HSE predicts that the strontium calcium manganese chloride SrCa2MnCl8 [P2/m, no. 10] has a calculated band-gap energy of 5.7 eV.
HSE predicts that the silver scandium plutonium sulfide Ag2Sc2PuS6 [C2/m, no. 12] has a calculated band-gap energy of 1.5 eV.
HSE predicts that the magnesium manganese zirconium sulfide MgMnZrS4 [Imma, no. 74] has a calculated band-gap energy of 1.0 eV.
HSE gives the cesium silver lanthanum iodide Cs2AgLaI6 [P-3m1, no. 164] a calculated band-gap energy of 3.4 eV.
r2SCAN+U+rVV10 predicts that Hg3MnO2F6 [P-3m1] has a calculated band-gap energy of 2.5 eV.
r²SCAN predicts that the barium cobalt silicide Ba2Co12Si7 [P-6, no. 174] has a calculated band-gap energy of 0.0 eV.
r2SCAN+rVV10 gives the radium copper sulfide RaCuS3 [P21, no. 4] a calculated band-gap energy of 0.0 eV.
r2SCAN+rVV10 gives Ce2La2C2Br5 [C2/m, no. 12] a calculated band-gap energy of 0.0 eV.
r²SCAN predicts that K2CeP2O8 [I41/amd, no. 141] has a calculated band-gap energy of 1.8 eV. Experiment gives K2CeP2O8 (P21/c) a band gap of 2.46 eV (optical absorption).
r²SCAN gives the barium lanthanum titanium oxide BaLa4Ti4O15 [P-3c1, no. 165] a calculated band-gap energy of 3.1 eV. Experiment gives it a band gap of 3.85 eV (powder, diffuse reflectance onset).
r²SCAN gives Ca2PO4Br [Pbcm, no. 57] a calculated band-gap energy of 5.2 eV.
HSE gives PaK2Cl4F2 [C2/m, no. 12] a calculated band-gap energy of 3.3 eV.